DFT results

[r²SCAN+D4] Sb6SSe3Te5 (Cm), 2D form, 1L (remark: doubtful): ionization energy = 5.25 eV
[BEEF-vdW] GaSH (P1), As_S defect (site 1 of 2), site fraction 1/8: calculated widest gap near the Fermi level = 1.588 eV, calculated gap between filled and empty levels = 0.046 eV
[HSE12s] Ba2Sr8Mg(100) (C2/m), 8.3 Å thick (remark: doubtful: it includes the strain energy of another functional's geometry): surface energy = 0.34 J/m²
[DFT (LDA)] Ba4IrRh3Sb4F4 (I-42m): density of states within about 0.4 eV of the Fermi level = 0.477 states/eV per atom
[MEAM (force field)] CrFeCo4 (P-1): volume = 11.2 Å³ per atom
[DFT-HSE06] CoNi2Al2, (10-11)-oriented film, ~9 Å thick, indexed on the ordered crystal's axes, outermost Al replaced by Cu (remark: doubtful): work function = 4.23 eV
[AM05] Ni2B (Pnma), O_i (q = 0) defect, calculated in a cell of 24 atoms: density of states within about 0.4 eV of the Fermi level = 0.491 states/eV per atom
[vdW-DF3-opt1] RhNi2Te6(10-10) (P-31m), 11.6 Å thick (remark: doubtful: it includes the strain energy of another functional's geometry): surface energy = 0.83 J/m²
[r²SCAN+rVV10] RuNi2Cu (P-6m2): density of states within about 0.4 eV of the Fermi level = 1.118 states/eV per atom
[PET-OMat-S (machine-learned potential)] Ni3AuC (Pm-3m), Cu_Au defect, site fraction 1/8: substitution energy = -0.02 eV
[HSE12s] wolframite-type ScNbO4 (P2/c), (110) surface, 11.0 Å film: calculated band gap = 4.63 eV; vs experimental value: bulk ScNbO4 (monoclinic wolframite-type, P2/c): band gap 4.8 eV (powder, UV-vis diffuse reflectance)
[DFT-HSE06] Ag5Se(10-10) (P-62m), 13.1 Å thick: work function = 4.97 eV
[AM05] CrTi2MoN4 (P3m1), W_Cr defect, site fraction 1/4 (remark: doubtful: it includes the strain energy of another functional's geometry): substitution energy = -0.26 eV
[vdW-DF-C09] FeRh2Al8, (001)-oriented film, ~11 Å thick, indexed on the ordered crystal's axes, outermost Al replaced by In: work function = 4.20 eV
[MS-PBEl] PdNb2S6 (C2/m), neutral Nb vacancy, 27-atom cell: density of states within about 0.4 eV of the Fermi level = 0.230 states/eV per atom
[DFT-PBEsol] TaSSe, V_S (q = 0) defect in a sheet, calculated in a cell of 36 atoms (remark: doubtful): work function = 5.50 eV
[r²SCAN+D3(BJ)] orthorhombic SiS2 (Ibam), Br substituting for S, 1 in 32: net spin moment of the cell = 1 μB, largest spin moment on one atom = 0.156 μB
[r²SCAN+SOC] NbMo7 (R-3m), Ta_Nb defect, site fraction 1/4 (remark: doubtful: it includes the strain energy of another functional's geometry): substitution energy = -0.14 eV
[DFT-r2SCAN] Be2Zn3Se5 (R3m): volume = 20.5 Å³ per atom
[AM05] GaB2P3 (Cm), S_P defect (site 2 of 6), site fraction 1/12 (remark: doubtful: it includes the strain energy of another functional's geometry): substitution energy = 1.26 eV
[DFT-HSE06] Cd5ZnS3Se3 (Pm), Cd_i (q = 0) defect, calculated in a cell of 24 atoms: calculated widest gap near the Fermi level = 0.665 eV, calculated gap between filled and empty levels = 0.188 eV
[SOGGA] Y2ScCu3(101) (P4/mmm), 6.4 Å thick (remark: doubtful: it includes the strain energy of another functional's geometry): surface energy = 1.57 J/m²
[PET-OMAD-S (machine-learned potential)] Sc10Sb3As5Se2 (Pm): volume = 21.2 Å³ per atom
[optB88-vdW] YPdAuAg (I-4m2), neutral Y-on-Ag antisite, 32-atom cell: density of states within about 0.4 eV of the Fermi level = 0.489 states/eV per atom